compound & space group & case & theory & remark & volume [Å³/atom] & experiment \\
\hline
Ag2CoAl & P4/mmm & at 6 GPa & EAM (force field) & - & 15 & - \\
LaSc$_{3}$N$_{4}$ & I4/mmm & - & DFT (PBEsol) & - & 13 & - \\
CdZnS$_{2}$ & R3m & - & AM05 & - & 22 & - \\
CaMn$_{2}$B$_{2}$O$_{7}$ & R32 & - & PBE+U & - & 15 & - \\
zinc monoxide (ZnO) & P4/mmm & - & DFT-LDA & - & 13 & ZnO (P63mc): volume 11.90 Å³/atom (293 K, diffraction) \\
BaZrGe$_{2}$ & Pmn2$_{1}$ & +1% axial strain in the [010] direction & MACE-MPA-0 (machine-learned potential) & - & 25 & - \\
B4 magnesium monoxide & - & - & PBEsol+U & - & 12 & MgO (Fm-3m): volume 9.34 Å³/atom (296 K, diffraction) \\
La$_{3}$CoAl$_{2}$O$_{9}$ & P4/mmm & - & MACE-MPA-0 (machine-learned potential) & - & 11 & - \\
In$_{3}$Bi & Fm$\bar{3}$m & - & PET-OMat-S (machine-learned potential) & - & 29 & - \\
In2SbAs & P-4m2 & at 4 GPa & DFT (PBEsol) & - & 29 & - \\
PdNi$_{3}$Pt$_{2}$Si$_{2}$ & Pm & - & DFT (PBEsol) & - & 12 & - \\
PtAgCuIn & Pmmm & - & AM05 & - & 16 & - \\
Si$_{3}$CO$_{8}$ & C2 & - & DFT (PBEsol) & - & 12 & - \\
TaW$_{3}$C$_{2}$ & P6$_{3}$/mmc & -0.75% biaxial strain parallel to (10$\bar{1}$0) & DFT (PBEsol) & - & 13 & - \\
SnSiO$_{4}$ & F$\bar{4}$3m & - & LAK & - & 22 & - \\
Fe2LuSi2 & I4/mmm & - & LAK & - & 14 & - \\
Ti$_{3}$MoN$_{2}$ & Imm2 & +0.75% axial strain in the [010] direction & r2SCAN meta-GGA & - & 13 & - \\
platinum disulphide (PtS$_{2}$) & P$\bar{3}$m1 & - & MACE-MPA-0+D3(BJ) (machine-learned potential) & doubtful: it relaxed to a cell whose proportions differ from the given one's by over 8% & 18 & volume 18.26 Å³/atom (diffraction) \\
SrPt5 & P6/mmm & - & PET-OMAD-S (machine-learned potential) & - & 18 & volume 18.35 Å³/atom (diffraction) \\
Zn$_{2}$PBr & R3m & - & PBE+D3(BJ) & - & 23 & - \\
Sn$_{3}$SSe$_{5}$ & P3m1 & -3% axial strain in the [0001] direction & PET-OMat-S+D3(BJ) (machine-learned potential) & - & 25 & - \\
CdSnO2 & P21/m & at 12 GPa & PBE+D3(BJ) & - & 13 & - \\
MnFeNi$_{6}$ & P4/mmm & +2% axial strain in the [001] direction & DFT-LDA & - & 10 & - \\
hexagonal-diamond germanium & - & +3.6% biaxial strain parallel to (10$\bar{1}$0) & PET-OMat-S (machine-learned potential) & - & 25 & unstrained Ge (Fd-3m): volume 22.63 Å³/atom (diffraction) \\
Hf2ZrNbN4 & P2/m & -2.4% biaxial strain in the (001) plane & DFT (PBE) & - & 11 & - \\
Ni$_{3}$Cu$_{5}$ & P2/m & -1.5% biaxial strain parallel to (010) & DFT (PBE) & - & 11 & - \\
GaAl & R$\bar{3}$m & - & PET-OMat-S (machine-learned potential) & - & 18 & - \\
ilmenite nickel titanium oxide & R$\bar{3}$ & +1.2% biaxial strain parallel to (0001) & DFT (PBE) & - & 10 & unstrained NiTiO3 (R-3): volume 10.11 Å³/atom (diffraction) \\
B1 rubidium chloride & - & - & SevenNet-0 (machine-learned potential) & - & 38 & volume 35.60 Å³/atom (diffraction) \\
Cu$_{2}$MnPbTe$_{4}$ & I$\bar{4}$2m & under 4 GPa & DFT (PBEsol) & - & 27 & - \\
face-centered cubic cobalt metal & - & - & EAM (force field) & - & 11 & volume 11.17 Å³/atom (diffraction) \\
BaCaTi$_{2}$O$_{6}$ & R3m & - & r2SCAN meta-GGA & - & 12 & - \\